Computed values

Compound & Space group & Theory & Volume [Å³ per atom] & measured \\
\hline
LiAsSe2 & Cc & PBE & 23 & volume 21.74 Å³/atom (100 K, diffraction) \\
MnP2SnS6 & C2 & rev-vdW-DF2 & 22 & - \\
Bi4AsTe2Se2Br & Cm & PBE+D3(BJ) & 30 & - \\
AlAgTe$_2$ & I$\bar{4}$2d, no. 122 & WC & 30 & volume 29.31 Å³/atom (diffraction) \\